Calculated properties

Crystal; Space group; Theory; Remark; Result; expt.
Zn2InSbO6; R3; DD-r²SCANH with spin-orbit coupling; -; calculated electronic band gap 4.1 eV; -
AgGa5S8; P-4; hybrid DFT (HSE06); without LO-TO splitting; highest-frequency Γ mode without LO–TO splitting 404 cm⁻¹; -
(0001)-oriented trigonal BaGeTeO6 surface; P312, #149; DFT (r2SCAN); -; γ_surf 0.9 J m⁻²; -
monoclinic BaGe7N10; Pc, #7; PBEsol, of the electrons alone, at long wavelengths; -; "refractive index 2.263; birefringence δ 0.051"; -
hexagonal CeMgAu; P-62m, #189; DFT (r2SCAN); -; "D_calc 8.14 g cm⁻³; energy above the convex hull of competing phases -41 meV per atom; E_coh 3.68 eV atom⁻¹; density of states at the Fermi level 0.93 per eV per atom"; -
tetragonal BeSnSb2; I-42d, #122; HSE06+D3; -; mean atomic volume 27 Å^3/atom; -
cubic Sc3NbPd12; Im-3m, #229; DFT (r2SCAN); -; mean atomic volume 16 Å^3/atom; -
CsCl-type FeSi; -; DFT (r2SCAN); -; "elastic shear modulus 139 GPa; modulus of elasticity 355 GPa"; FeSi (P213): shear modulus = 116.5 GPa (ultrasonic interferometry with synchrotron X-rays), Young's modulus = 310 GPa